Calculated properties

15R-SiC [R3m, #160] (under biaxial strain of +2.4% in the (0001) plane) was studied in DFT-PBEsol, where its unit-cell edge length a equals 3.154 Å, its length of lattice vector c equals 37.61 Å, its ρ equals 3.082 g cm⁻³, its mean distance to the closest neighbouring atom equals 1.896 Å, its shortest C–neighbor distance in the first coordination shell equals 1.894 Å and its maximum distance from C to its first-shell neighbors equals 1.922 Å. Experiment gives unstrained SiC (15R, R3m) a = 3.073, c = 37.7 Å (hexagonal axes) and a density of 3.21 g/cm³.
Mg2SnGeO6 [Cm, #8] (under biaxial strain of -0.8% in the (100) plane) was studied in DFT-PBEsol, where its unit-cell edge length a equals 12.89 Å, its lattice parameter b equals 3.123 Å, its length of lattice vector c equals 5.946 Å, its ρ equals 4.752 g cm⁻³, its mean distance to the closest neighbouring atom equals 1.868 Å and its shortest Ge–neighbor distance in the first coordination shell equals 1.714 Å.
Within DFT-PBEsol, MgZnSSe [P3m1, #156] (under uniaxial strain of -0.8% in the [0001] direction) is found to have a unit-cell edge length a of 3.991 Å, a length of lattice vector c of 13.00 Å, a ρ of 3.716 g cm⁻³, a mean distance to the closest neighbouring atom of 2.395 Å, a shortest Se–neighbor distance in the first coordination shell of 2.446 Å and a maximum distance from Se to its first-shell neighbors of 2.568 Å.
CdCoCl4 [C2/m, #12] (under biaxial strain of -1.2% in the (100) plane) was studied in rev-vdW-DF2, where its unit-cell edge length a equals 11.69 Å, its lattice parameter b equals 3.616 Å, its length of lattice vector c equals 6.404 Å, its ρ equals 3.911 g cm⁻³, its mean distance to the closest neighbouring atom equals 2.471 Å and its shortest Co–neighbor distance in the first coordination shell equals 2.438 Å.
ScBiAl2O6 [R3] (-1.6% uniaxial strain along [0001]) was studied in DFT-PBE, where its unit-cell edge length a equals 5.286 Å, its length of lattice vector c equals 13.15 Å, its ρ equals 6.321 g cm⁻³, its mean distance to the closest neighbouring atom equals 1.970 Å, its shortest Al–neighbor distance in the first coordination shell equals 1.886 Å and its maximum distance from Al to its first-shell neighbors equals 1.990 Å.
NaInS2 [R-3m, #166] (under biaxial strain of -1.2% in the (0001) plane) was studied in DFT-PBE, where its unit-cell edge length a equals 3.804 Å, its length of lattice vector c equals 20.26 Å, its ρ equals 3.962 g cm⁻³, its mean distance to the closest neighbouring atom equals 2.713 Å, its shortest In–neighbor distance in the first coordination shell equals 2.651 Å and its maximum distance from In to its first-shell neighbors equals 2.651 Å. In experiments on unstrained NaInS2 (R-3m), a = 3.803, c = 19.89 Å (powder, X-ray diffraction).
Cd2HfSnO6 [I4mm, #107] (at 6 gigapascals) was studied in DFT-PBEsol, where its unit-cell edge length a equals 5.664 Å, its length of lattice vector c equals 8.133 Å, its ρ equals 7.867 g cm⁻³, its mean distance to the closest neighbouring atom equals 2.062 Å and its mean Cd-site bond distance (CN = 4) equals 2.371 Å.
Within DFT-PBEsol, MgV2O4 [I41/amd] (+1% biaxial strain in the (001) plane) is found to have a unit-cell edge length a of 5.906 Å, a length of lattice vector c of 8.326 Å, a ρ of 4.350 g cm⁻³, a mean distance to the closest neighbouring atom of 1.962 Å, a shortest V–neighbor distance in the first coordination shell of 2.003 Å and a maximum distance from V to its first-shell neighbors of 2.020 Å. Experiment gives unstrained MgV2O4 (spinel, Fd-3m) a density of 4.246 g/cm³ (X-ray density).
FePO3 [R3m, #160] was studied in DFT-PBEsol, where its unit-cell edge length a equals 5.434 Å, its length of lattice vector c equals 7.356 Å, its ρ equals 3.571 g cm⁻³ and its mean distance to the closest neighbouring atom equals 1.706 Å.
GaAlAsSb [R3m, #160] was studied in DFT-PBEsol, where its unit-cell edge length a equals 4.169 Å, its length of lattice vector c equals 20.48 Å, its ρ equals 4.742 g cm⁻³ and its mean distance to the closest neighbouring atom equals 2.507 Å.
Within DFT-PBE, thortveitite-type In2Ge2O7 [C2/m, #12] (at 2.5 gigapascals) is found to have a unit-cell edge length a of 6.731 Å, a lattice parameter b of 8.892 Å, a length of lattice vector c of 4.979 Å, a ρ of 5.552 g cm⁻³, a mean distance to the closest neighbouring atom of 1.830 Å and a shortest In–neighbor distance in the first coordination shell of 2.138 Å. In the lab, In2Ge2O7 (C2/m) shows a = 6.647, b = 8.773, c = 4.918 Å (300 K, X-ray diffraction, on the paper's own axes).
SmCoAl [Pnma, #62] was studied in DFT-PBE, where its unit-cell edge length a equals 6.848 Å, its lattice parameter b equals 4.058 Å and its length of lattice vector c equals 8.025 Å.